Simulation summary

Within PBEsol, Sr2YScPt4Zn2 [#21] is found to have a lowest ω_opt(Γ) (< 0 if imaginary) of 44.34 1/cm.
Ge2P2Te5 [#164] (fixed Ge2As2Te5 cell) was studied in r2SCAN+rVV10, where its theoretical minimum direct band gap equals 0.329 eV.
InCu2Sb [R-3m] was studied in PBEsol, where its bulk modulus B equals 74 GPa.
Within rVV10, Sn3Pt2S8Se2 [#156] is found to have a VRH shear modulus G of 23.50 GPa, a VRH-averaged elastic modulus E of 59.50 GPa, an elastic stiffness constant C11 of 135.9 GPa, an elastic stiffness constant C12 of 40.57 GPa, an elastic stiffness constant C13 of 22.81 GPa and an elastic stiffness constant C33 of 33.03 GPa.
3R-TaSe2 [#160] was studied in r2SCAN, where its DOS within ~0.2 eV of E_F equals 0.764 states/eV per atom and its average v_F equals 2.741 10⁵ m/s.
Within PET-MAD-S 1.6 (machine-learned potential), Ca2OPo [#129] is found to have a bulk modulus B of 54 GPa.
Within vdW-DF-cx, the tungsten aluminum nitride WAlN2 [#156] is found to have an average volume per atom of 11.1 Å3/atom.
HfZr4S3Se7 [#156] (+3% uniaxial deformation along [11-20]) was studied in r2SCAN+D3(BJ), where its theoretical bandgap energy equals 0.67 eV.
ZrMo2N3 [P-6m2] was studied in PET-OMAD-S (machine-learned potential), where its VRH shear modulus G equals 128.7 GPa, its VRH-averaged elastic modulus E equals 336.7 GPa, its elastic stiffness constant C11 equals 447.9 GPa, its elastic stiffness constant C12 equals 211.9 GPa, its elastic stiffness constant C13 equals 212.2 GPa and its elastic stiffness constant C33 equals 463.8 GPa.
Within PBEsol, CaAgGa2Si [Imm2] is found to have a formation energy per atom of -0.37 eV per atom.
SrPdP [P63/mmc] was studied in r2SCAN+SOC, where its average volume per atom equals 22.0 Å3/atom.
the aluminum gallium fluoride AlGaF6 [#148] was studied in HSE06, where its theoretical minimum direct band gap equals 8.639 eV.
Sc3Se [Cmcm] was studied in LDA, where its theoretical bandgap energy equals 0.00 eV.
the Zr-Fe-Al compound Zr2Fe2Al [#71] (+3% uniaxial deformation along [100]) was studied in r2SCAN, where its lowest ω_opt(Γ) (< 0 if imaginary) equals 139.8 1/cm.
LiLuSTe [#156] was studied in WC, where its lowest ω_opt(Γ) (< 0 if imaginary) equals 85.87 1/cm.
HfWS2Se2 [#12] was studied in rVV10, where its average volume per atom equals 21.9 Å3/atom.
Within MACE-MPA-0 (machine-learned potential), Mn4CoPd [P4/mmm] is found to have a lowest ω_opt(Γ) (< 0 if imaginary) of 97.26 1/cm.
Within PBEsol, the Pd-Pt-Ag compound Pd4PtAg4 [#139] is found to have a DOS within ~0.4 eV of E_F of 0.684 states/eV per atom, a VRH shear modulus G of 56.19 GPa, a VRH-averaged elastic modulus E of 151.9 GPa, an elastic stiffness constant C11 of 252.2 GPa, an elastic stiffness constant C12 of 104.7 GPa and an elastic stiffness constant C13 of 151.6 GPa.
the Ba-Hg-Zn-Ga compound BaHgZn2Ga [#44] (at p = 2 GPa) was studied in r2SCAN (remark: without LO-TO splitting), where its highest-frequency Γ mode without LO–TO splitting equals 174 1/cm.
the Ta-Mo-Au compound TaMoAu2 [#65] (fixed TaMoIr2 cell) was studied in optB88-vdW, where its DOS within ~0.2 eV of E_F equals 0.909 states/eV per atom and its average v_F equals 3.722 10⁵ m/s.
Al7P3As3Sb [#160] was studied in r2SCAN, where its lowest ω_opt(Γ) (< 0 if imaginary) equals 42.54 1/cm, its average κ_L at 300 K equals 36.90 W m-1 K-1, its lattice thermal conductivity perpendicular to the c axis at 300 K equals 46.19 W m-1 K-1, its c-axis lattice thermal conductivity at 300 K equals 18.31 W m-1 K-1 and its isotopically pure lattice thermal conductivity κ_pure at 300 K, averaged over x, y and z equals 37.16 W m-1 K-1.
Hg5Se2Te3 [#160] (+1.5% uniaxial deformation along [1-100]) was studied in rev-vdW-DF2, where its theoretical bandgap energy equals 0.00 eV.
Within TM, TiMoPtNi [Pmmm] (on the lattice of VMoPtNi) is found to have a magnetic moment per atom of 0.00 μB per atom.
Ca2S5O [#5] was studied in BLYP (remark: doubtful), where its average electronic part of the relative permittivity equals 5.352 and its static refractive index n(0) averaged over directions equals 2.313.
the Ir-Pd-Cu-Ga compound IrPdCuGa [#216] (under biaxial strain of +1% in the (001) plane) was studied in PBEsol, where its average volume per atom equals 13.4 Å3/atom.
Within HSE06, the strontium aluminum palladium germanide SrAlPdGe2 [#119] is found to have an average volume per atom of 19.8 Å3/atom.
In the lab, WS2 (P63/mmc) shows a volume of 17.68 Å³/atom (diffraction). 2H-WS2 [#194] was studied in MACE-MPA-0+D3(BJ) (machine-learned potential), where its average volume per atom equals 17.9 Å3/atom.
TaWCSe2 [#156] was studied in LDA, where its theoretical bandgap energy equals 0.00 eV.
the cesium silver sulfide CsAgS [#129] was studied in PBEsol, where its VRH shear modulus G equals 13.34 GPa, its VRH-averaged elastic modulus E equals 33.76 GPa, its elastic stiffness constant C11 equals 51.85 GPa, its elastic stiffness constant C12 equals 11.20 GPa and its elastic stiffness constant C13 equals 17.39 GPa.
In5P2As3 [I-4m2] was studied in PET-OMAD-S (machine-learned potential), where its VRH shear modulus G equals 26.85 GPa, its VRH-averaged elastic modulus E equals 69.60 GPa, its elastic stiffness constant C11 equals 99.62 GPa, its elastic stiffness constant C12 equals 25.56 GPa, its elastic stiffness constant C13 equals 45.63 GPa and its elastic stiffness constant C33 equals 79.49 GPa.
InAl3P3Sb [#25] (under biaxial strain of -1.5% in the (001) plane) was studied in LDA, where its lowest ω_opt(Γ) (< 0 if imaginary) equals 60.05 1/cm.
SO3 [#14] was studied in r2SCAN+D3(BJ), where its theoretical bandgap energy equals 6.19 eV.